DFT results

Compound, Space group, experimental value, Method, Calculated band gap [eV]
Pt2HgS3, I-4m2, -, HSE, 1.68
TiVZnB2, Amm2, -, r²SCAN, 0.00
CdNb2, Fmmm, -, r²SCAN+rVV10, 0.00
CsSbCl6, C2/c, -, r²SCAN+rVV10, 2.50
rhombohedral GaLaO3, R-3c, GaLaO3 (Pnma): band gap = 4.4 eV, GW (G0W0 from r²SCAN), 5.92
NbLi7O4F4, Fmm2, -, DD-r²SCANH with spin-orbit coupling, 5.04
OsMgGdH6, F-43m, -, r²SCAN, 0.00
GaCs3F6, I4/m, -, r²SCAN, 6.96
ZrCaF6, P-1, -, HSE, 8.63
Sb2OSeS, C2/m, -, DD-r²SCANH with spin-orbit coupling, 1.75
Pb2CaCl6, Immm, -, DD-RSH-CAM with spin-orbit coupling, 5.09
Ga3Mg4Sr, P4/mmm, -, GGA-PBEsol, 0.00
Ta2CaLi2O7, I4/mmm, -, HSE, 3.66
PtRhMgSc, P42/mmc, -, r²SCAN, 0.00
AcKO2, R-3m, -, r²SCAN+rVV10, 3.71
ZnCN2, I-42d, band gap = 4.32 eV (indirect gap), DD-r²SCANH with spin-orbit coupling, 6.10
PbGe2S3, Ama2, -, HSE, 1.17
Li6WN4, P42/nmc, -, DD-r²SCANH with spin-orbit coupling, 5.11
VNbRb2O6, P21/m, -, HSE, 3.71
AuCsO, I4/mmm, -, DD-r²SCANH with spin-orbit coupling, 3.35
GaNi, P213, -, r²SCAN, 0.00
WS2, P31m, "WS2 (P63/mmc): band gap = 1.3 eV (single crystal, p-type)", r²SCAN+rVV10, 0.83
WS4, C2, -, r²SCAN+D4, 1.47
NaF3, R-3m, -, HSE, 4.23